First-principles data

Ca3Se2S (space group Immm) | r2SCAN+rVV10 | modulus of elasticity in shear 39.4 GPa | Young's modulus 96.0 GPa | Poisson's ratio σ 0.22 | mass density 3.46 g/cc | inverse volume compressibility 56.7 GPa | AU 0.35
P2 S8 Zr1 (space group P-4n2, no. 118) | r2SCAN+rVV10 | modulus of elasticity in shear 6.8 GPa | Young's modulus 18.2 GPa | Poisson's ratio σ 0.33 | mass density 2.45 g/cc | inverse volume compressibility 15.7 GPa | AU 3.9
TiTaNb3 (space group C2/m) | r²SCAN | modulus of elasticity in shear 40.1 GPa | Young's modulus 111 GPa | Poisson's ratio σ 0.39 | mass density 9.45 g/cc | inverse volume compressibility 167 GPa | AU 0.69
Au5 Ge1 Sb4 (space group I4/mmm, no. 139) | r²SCAN | modulus of elasticity in shear 20.1 GPa | Young's modulus 56.2 GPa | Poisson's ratio σ 0.40 | mass density 11.4 g/cc | inverse volume compressibility 91.9 GPa | AU 9.6
L10 FePd (space group P4/mmm, no. 123) | r²SCAN | modulus of elasticity in shear 73.0 GPa | Young's modulus 193 GPa | Poisson's ratio σ 0.32 | mass density 9.84 g/cc | inverse volume compressibility 179 GPa | AU 0.96
F1 O2 V1 (space group Pnma, no. 62) | r2SCAN+rVV10 | modulus of elasticity in shear 31.0 GPa | Young's modulus 73.0 GPa | Poisson's ratio σ 0.18 | mass density 3.60 g/cc | inverse volume compressibility 27.5 GPa | AU 2.3
intermetallic CoIn (space group P6/mmm, no. 191) | r²SCAN | modulus of elasticity in shear 47.0 GPa | Young's modulus 122 GPa | Poisson's ratio σ 0.30 | mass density 8.13 g/cc | inverse volume compressibility 101 GPa | AU 0.58
Ho2ZrS5 (space group Pnma) | r²SCAN | modulus of elasticity in shear 49.4 GPa | Young's modulus 126 GPa | Poisson's ratio σ 0.27 | mass density 5.99 g/cc | inverse volume compressibility 92.2 GPa | AU 0.10
scandium manganese rhodium phosphide ScMn3Rh3P4 (space group P-6m2, no. 187) | r²SCAN | modulus of elasticity in shear 83.5 GPa | Young's modulus 209 GPa | Poisson's ratio σ 0.25 | mass density 6.96 g/cc | inverse volume compressibility 140 GPa | AU 0.02
Cu1 O4 Se1 (space group Pnma, no. 62) | r²SCAN | modulus of elasticity in shear 29.7 GPa | Young's modulus 76.8 GPa | Poisson's ratio σ 0.29 | mass density 4.61 g/cc | inverse volume compressibility 57.7 GPa | AU 0.42
intermetallic VRuIr2 (space group Ama2, no. 40) | r²SCAN | modulus of elasticity in shear 186 GPa | Young's modulus 470 GPa | Poisson's ratio σ 0.26 | mass density 16.3 g/cc | inverse volume compressibility 333 GPa | AU 0.06
hafnium nitride Hf3N2 (space group R3m, no. 160) | r²SCAN | modulus of elasticity in shear 103 GPa | Young's modulus 265 GPa | Poisson's ratio σ 0.29 | mass density 13.5 g/cc | inverse volume compressibility 212 GPa | AU 1.1
intermetallic GdMgIn (space group P-62m, no. 189) | r²SCAN | modulus of elasticity in shear 41.4 GPa | Young's modulus 99.6 GPa | Poisson's ratio σ 0.20 | mass density 6.32 g/cc | inverse volume compressibility 55.9 GPa | AU 0.32
TmTi2Ga4 (space group I4/mmm) | r²SCAN | modulus of elasticity in shear 64.6 GPa | Young's modulus 161 GPa | Poisson's ratio σ 0.24 | mass density 7.42 g/cc | inverse volume compressibility 104 GPa | AU 0.37
intermetallic Mn5Co4Ru (space group P4/mmm, no. 123) | r²SCAN | modulus of elasticity in shear 112 GPa | Young's modulus 284 GPa | Poisson's ratio σ 0.26 | mass density 8.54 g/cc | inverse volume compressibility 200 GPa | AU 0.39
intermetallic LaRhSn3 (space group I4mm, no. 107) | r²SCAN | modulus of elasticity in shear 30.5 GPa | Young's modulus 81.3 GPa | Poisson's ratio σ 0.33 | mass density 7.91 g/cc | inverse volume compressibility 82.1 GPa | AU 0.36
beryllium sulfide BeS (space group P-3m1, no. 164) | r2SCAN+rVV10 | modulus of elasticity in shear 24.1 GPa | Young's modulus 60.7 GPa | Poisson's ratio σ 0.26 | mass density 2.16 g/cc | inverse volume compressibility 28.8 GPa | AU 11; vs experiment: BeS (F-43m): bulk modulus = 105 GPa; BeS (ZnS type, F-43m): density = 2.36 g/cm³
intermetallic Ba4Ag3Zn (space group Pmm2, no. 25) | r²SCAN | modulus of elasticity in shear 8.3 GPa | Young's modulus 22.0 GPa | Poisson's ratio σ 0.33 | mass density 5.36 g/cc | inverse volume compressibility 20.7 GPa | AU 0.88
SrCl2·6H2O (space group P321, no. 150) | r2SCAN+rVV10 | modulus of elasticity in shear 10.7 GPa | Young's modulus 28.2 GPa | Poisson's ratio σ 0.31 | mass density 2.05 g/cc | inverse volume compressibility 24.5 GPa | AU 0.33; vs experiment: density = 1.93 g/cm³
YSeF (space group P21/m) | r²SCAN | modulus of elasticity in shear 30.0 GPa | Young's modulus 79.3 GPa | Poisson's ratio σ 0.32 | mass density 4.83 g/cc | inverse volume compressibility 73.7 GPa | AU 1.0
RuPd2In3 (space group P4/mmm) | r²SCAN | modulus of elasticity in shear 51.1 GPa | Young's modulus 137 GPa | Poisson's ratio σ 0.35 | mass density 10.7 g/cc | inverse volume compressibility 148 GPa | AU 1.1
intermetallic Mg4Pt5Cu (space group P4/mmm, no. 123) | r²SCAN | modulus of elasticity in shear 57.9 GPa | Young's modulus 154 GPa | Poisson's ratio σ 0.33 | mass density 12.6 g/cc | inverse volume compressibility 148 GPa | AU 2.5
Y7Pt2S2 (space group Imm2) | r²SCAN | modulus of elasticity in shear 34.3 GPa | Young's modulus 87.8 GPa | Poisson's ratio σ 0.28 | mass density 6.60 g/cc | inverse volume compressibility 64.1 GPa | AU 0.47
AgBiSBr2 (space group Cmcm) | r2SCAN+rVV10 | modulus of elasticity in shear 17.2 GPa | Young's modulus 45.7 GPa | Poisson's ratio σ 0.33 | mass density 6.54 g/cc | inverse volume compressibility 42.2 GPa | AU 0.67
Nb5MoSb2 (space group P-4m2) | r²SCAN | modulus of elasticity in shear 97.9 GPa | Young's modulus 251 GPa | Poisson's ratio σ 0.28 | mass density 9.26 g/cc | inverse volume compressibility 190 GPa | AU 0.19
yttrium palladium germanide Y2Pd3Ge2 (space group C2/m, no. 12) | r²SCAN | modulus of elasticity in shear 45.6 GPa | Young's modulus 121 GPa | Poisson's ratio σ 0.33 | mass density 8.14 g/cc | inverse volume compressibility 118 GPa | AU 0.96
lanthanum yttrium sulfide La3Y5S8 (space group R-3m, no. 166) | r²SCAN | modulus of elasticity in shear 44.7 GPa | Young's modulus 116 GPa | Poisson's ratio σ 0.29 | mass density 5.11 g/cc | inverse volume compressibility 92.8 GPa | AU 2.6
intermetallic Sr3Zn2Ga4 (space group C2/m, no. 12) | r²SCAN | modulus of elasticity in shear 20.0 GPa | Young's modulus 51.6 GPa | Poisson's ratio σ 0.29 | mass density 4.86 g/cc | inverse volume compressibility 35.7 GPa | AU 5.1
intermetallic CaZr2Pd3 (space group P4/mmm, no. 123) | r²SCAN | modulus of elasticity in shear 30.8 GPa | Young's modulus 83.3 GPa | Poisson's ratio σ 0.35 | mass density 7.44 g/cc | inverse volume compressibility 94.4 GPa | AU 0.50
N1 Sb1 Ti2 V1 (space group Cmcm, no. 63) | r²SCAN | modulus of elasticity in shear 73.6 GPa | Young's modulus 188 GPa | Poisson's ratio σ 0.28 | mass density 6.44 g/cc | inverse volume compressibility 141 GPa | AU 0.37
intermetallic Pd3Cu4Au (space group P4/mmm, no. 123) | r²SCAN | modulus of elasticity in shear 42.9 GPa | Young's modulus 119 GPa | Poisson's ratio σ 0.38 | mass density 11.8 g/cc | inverse volume compressibility 170 GPa | AU 11
intermetallic Ca2Zn3Al5 (space group Ibam, no. 72) | r²SCAN | modulus of elasticity in shear 43.4 GPa | Young's modulus 107 GPa | Poisson's ratio σ 0.23 | mass density 3.51 g/cc | inverse volume compressibility 65.9 GPa | AU 0.10